DFT results

When C12H16Cl4N2O6Pt (space group P-1) is calculated with r2SCAN+D3(BJ) (remark: without LO-TO splitting), the highest zone-center phonon is 3662 cm-1.

We ran PET-OMat-S (machine-learned potential) on RbKCsP (space group P63mc) (remark: without LO-TO splitting) and found that its highest zone-center phonon is 161 cm-1.

When Pb3Mg2S4Se (space group R3m) is calculated with MACE-MPA-0+D3(BJ) (machine-learned potential) (remark: without LO-TO splitting), the highest zone-center phonon is 317 cm-1.

When PN2Br5 (space group P1) is calculated with PET-MAD-S 1.6+D3(BJ) (machine-learned potential) (remark: doubtful: the cell isn't fully relaxed; without LO-TO splitting), the highest zone-center phonon is 2418 cm-1.

We ran DFT-PBEsol on NaBrI6 (space group R-3m) (remark: without LO-TO splitting) and found that its highest zone-center phonon is 196 cm-1.

We ran rVV10 on ZrMo4Se10 (space group P-3m1) (remark: without LO-TO splitting) and found that its highest zone-center phonon is 277 cm-1.

When Sr2ZrPt3Sb4 (space group P-4m2) is calculated with MACE-MPA-0 (machine-learned potential) (remark: without LO-TO splitting), the highest zone-center phonon is 179 cm-1.

We ran rVV10 on Bi3S4 (space group R-3m) (remark: without LO-TO splitting) and found that its highest zone-center phonon is 237 cm-1.

We ran SevenNet-0 (machine-learned potential) on Pd4FeNi4 (space group I4/mmm) (remark: without LO-TO splitting) and found that its highest zone-center phonon is 214 cm-1.

When Fr2PdF6 (space group Fm-3m) is calculated with PET-MAD-S 1.6 (machine-learned potential) (remark: without LO-TO splitting), the highest zone-center phonon is 579 cm-1.

When Cs2LiVI6 (space group P-3m1) is calculated with PET-OMat-S (machine-learned potential) (remark: without LO-TO splitting), the highest zone-center phonon is 241 cm-1.

We ran MACE-MPA-0 (machine-learned potential) on Pd2Fe3Co2 (space group Imm2) (remark: without LO-TO splitting) and found that its highest zone-center phonon is 223 cm-1.

We ran PET-OMAD-S (machine-learned potential) on Ti2RuRh5 (space group I4/mmm) (remark: without LO-TO splitting) and found that its highest zone-center phonon is 267 cm-1.

We ran DFT-PBEsol on SrGeBr6 (space group R-3m) (remark: without LO-TO splitting) and found that its highest zone-center phonon is 220 cm-1.

When YGeTaO6 (space group P-31c) is calculated with DFT-PBEsol (remark: without LO-TO splitting), the highest zone-center phonon is 747 cm-1.

We ran DFT-PBEsol on Sc2Ir3PdSi4 (space group P-4m2) (remark: without LO-TO splitting) and found that its highest zone-center phonon is 492 cm-1.

We ran DFT-r2SCAN on rock salt YS (space group Fm-3m) (remark: without LO-TO splitting) and found that its highest zone-center phonon is 291 cm-1.

When La6As2P3Te (space group C2/m) is calculated with DFT-r2SCAN (remark: without LO-TO splitting), the highest zone-center phonon is 259 cm-1.

When Cu2RhCo4Ni (space group P4/mmm) is calculated with DFT-PBEsol (remark: without LO-TO splitting), the highest zone-center phonon is 282 cm-1.

We ran DFT-r2SCAN on TiFeNiGa (space group F-43m) (remark: not the ground state; without LO-TO splitting) and found that its highest zone-center phonon is 270 cm-1.

When Ag6Cu (space group C2/m) is calculated with EAM (force field) (remark: without LO-TO splitting), the highest zone-center phonon is 174 cm-1.

When C18H10Cl2N2O4 (space group P21/c) (at 2 GPa) is calculated with PET-MAD-S 1.6+D3(BJ) (machine-learned potential) (remark: without LO-TO splitting), the highest zone-center phonon is 3255 cm-1.

We ran DFT-r2SCAN on RbCoO2 (space group P63/mmc) (remark: without LO-TO splitting) and found that its highest zone-center phonon is 594 cm-1.

We ran DFT-PBEsol on Mg2HgS2Te (space group Imm2) (remark: without LO-TO splitting) and found that its highest zone-center phonon is 333 cm-1.

We ran DFT-PBEsol on Hf4Fe3Co (space group P4/mmm) (remark: without LO-TO splitting) and found that its highest zone-center phonon is 233 cm-1.

We ran rVV10 on SnSbAs2 (space group R3m) (remark: without LO-TO splitting) and found that its highest zone-center phonon is 191 cm-1.

We ran DFT-PBEsol on LiHg2AlSe4 (space group I-4) (remark: without LO-TO splitting) and found that its highest zone-center phonon is 365 cm-1.

We ran PET-OMat-S (machine-learned potential) on Ti2CoNiGe2 (space group Pmc21) (remark: without LO-TO splitting) and found that its highest zone-center phonon is 305 cm-1.

When CaMg5Ga2 (space group Immm) is calculated with PET-OMAD-S (machine-learned potential) (remark: without LO-TO splitting), the highest zone-center phonon is 269 cm-1.

Experiment gives InP (zinc blende, F-43m) a highest zone-centre phonon of 302 cm⁻¹ (confocal micro-Raman). We ran DFT-PBEsol on B1 InP (remark: without LO-TO splitting) and found that its highest zone-center phonon is 172 cm-1.

When In6BSb7 (space group R3) is calculated with DFT-PBEsol (remark: without LO-TO splitting), the highest zone-center phonon is 482 cm-1.

We ran MACE-MPA-0 (machine-learned potential) on Co2Cu (space group P2/m) (remark: without LO-TO splitting) and found that its highest zone-center phonon is 253 cm-1.